Q: What does SevenNet-0 (machine-learned potential) give for layered double perovskite BaLaCo2O6?
A: The volume is 12.2 Å³/atom.

Q: What does r2SCAN+D3(BJ) give for TaPtSe4 (P2/m)?
A: The volume is 22.7 Å³/atom.

Task: estimate the DFT-LDA result for rock salt MgO.
Answer: volume 9.0 Å³/atom
Measurements on it find a volume of 9.35 Å³/atom (300 K, diffraction).

Task: estimate the DFT (PBEsol) result for TeSO6 (R-3) (at 1.5 GPa).
Answer: volume 9.5 Å³/atom

Q: What does RPBE give for LaAlO3 (I4/mcm) (+3% uniaxial strain along [001])?
A: The volume is 11.5 Å³/atom.
When unstrained LaAlO3 (Pm-3m) is measured, the volume is 11.08 Å³/atom (diffraction).

Q: What does LAK give for HfMoN2 (P-6m2, #187)?
A: The volume is 11.2 Å³/atom.

Task: estimate the GFN1-xTB (tight binding) result for Ga3AlN4 (P-43m, #215).
Answer: volume 12.8 Å³/atom

Task: estimate the CHGNet 0.3.0 (machine-learned potential) result for CuGaW2O8 (P2) (-0.75% biaxial strain in the (100) plane).
Answer: volume 11.2 Å³/atom